Calculated properties

PET-OMat-S (machine-learned potential) run on cubic Pd₃Ta (space group Pm3̄m) finished: heat of formation = -0.33 eV/atom [experiment: Pd3Ta (I4/mmm): formation enthalpy -144.4 kJ/mol (direct synthesis calorimetry at 1473 K)]
DFT-r2SCAN run on Sr2MgWS6 (space group I4/m) (remark: doubtful: it includes the strain energy of another functional's geometry) finished: heat of formation = -1.40 eV/atom
PBE+U run on orthorhombic MnAgCsO₃ (space group Cmcm) finished: heat of formation = -1.34 eV/atom
DFT-r2SCAN run on tetragonal Sn₂PbBaO₆ (space group P4/mmm) finished: heat of formation = -2.04 eV/atom
r²SCAN+rVV10 run on orthorhombic TaFePb₂O₆ (space group Pmm2) (remark: not the ground state; doubtful: it includes the strain energy of another functional's geometry) finished: heat of formation = -2.09 eV/atom
DFT-PBEsol run on FePdB2 (space group Amm2) (remark: doubtful: it includes the strain energy of another functional's geometry) finished: heat of formation = -0.17 eV/atom
rev-vdW-DF2 run on hexagonal SnMoTe₄ (space group P6̄m2) finished: heat of formation = -0.07 eV/atom
DFT-PBE run on tetragonal NiCeSrO₄ (space group I4mm) finished: heat of formation = -2.35 eV/atom
SCAN run on hexagonal HfN (space group P6₃/mmc) finished: heat of formation = -1.95 eV/atom [experiment: HfN (B1, Fm-3m): formation enthalpy -88.2 kcal/mol, or -1.91 eV/atom (298 K)]
DFT-PBEsol run on monoclinic Ga₂Sc₂SiO₈ (space group C2/m) (remark: doubtful: it includes the strain energy of another functional's geometry) finished: heat of formation = -2.68 eV/atom
WC run on TaNb3As2Sb2 (space group Pmm2) (remark: doubtful: it includes the strain energy of another functional's geometry) finished: heat of formation = -0.38 eV/atom
PET-OMAD-S (machine-learned potential) run on orthorhombic Sc₃La₂N₅ (space group Immm) finished: heat of formation = -1.60 eV/atom
DFT-r2SCAN run on MgZnO2 (space group P3m1) (remark: doubtful: it includes the strain energy of another functional's geometry) finished: heat of formation = -2.29 eV/atom
SevenNet-l3i5 (machine-learned potential) run on PdCoSi2 (space group Pmc21) finished: heat of formation = -0.54 eV/atom
DFT (LDA) run on Sn2Ge3Si3 (space group Pm) finished: heat of formation = 0.11 eV/atom
DFT-r2SCAN run on HfZr3O8 (space group C222) (remark: doubtful: it includes the strain energy of another functional's geometry) finished: heat of formation = -3.78 eV/atom